CdAtIO6 (P212121)
functional: r²SCAN+D4
remark: without LO-TO splitting
highest Γ-point phonon frequency: 779 cm-1

WSI (F-43m)
functional: r²SCAN
remark: without LO-TO splitting
highest Γ-point phonon frequency: 435 cm-1

Li₃BeAsS (P4/nmm, no. 129)
functional: r²SCAN
remark: without LO-TO splitting
highest Γ-point phonon frequency: 569 cm-1

Ca₂CdAs₂ (Cmc2₁, no. 36)
functional: r²SCAN+rVV10
remark: without LO-TO splitting
highest Γ-point phonon frequency: 249 cm-1

Cs3GaF6 (I4/m)
functional: r²SCAN
remark: without LO-TO splitting
highest Γ-point phonon frequency: 524 cm-1

TlF (Pmmn)
functional: r²SCAN+rVV10
remark: without LO-TO splitting
highest Γ-point phonon frequency: 215 cm-1

Re₂Sb₄O₁₃ (P2₁/c, no. 14)
functional: r²SCAN+rVV10
remark: without LO-TO splitting
highest Γ-point phonon frequency: 993 cm-1

caesium hexafluorohafnate (P-3m1, no. 164)
functional: r²SCAN
remark: without LO-TO splitting
highest Γ-point phonon frequency: 581 cm-1

zircon-type lutetium vanadate (I4₁/amd, no. 141)
functional: r²SCAN
remark: without LO-TO splitting
highest Γ-point phonon frequency: 922 cm-1
experiment: highest zone-centre phonon 899 cm⁻¹ (Raman)

Ag₂PbBr₄ (P4/mmm, no. 123)
functional: r²SCAN
remark: without LO-TO splitting
highest Γ-point phonon frequency: 105 cm-1

NaUO₂(BO₃) (Cm, no. 8)
functional: r²SCAN+rVV10
remark: without LO-TO splitting
highest Γ-point phonon frequency: 1366 cm-1

α-zinc molybdenum oxide
functional: r²SCAN
remark: without LO-TO splitting
highest Γ-point phonon frequency: 996 cm-1
experiment: ZnMoO4 (P2/c): highest zone-centre phonon 878 cm⁻¹ (powder, FT-Raman)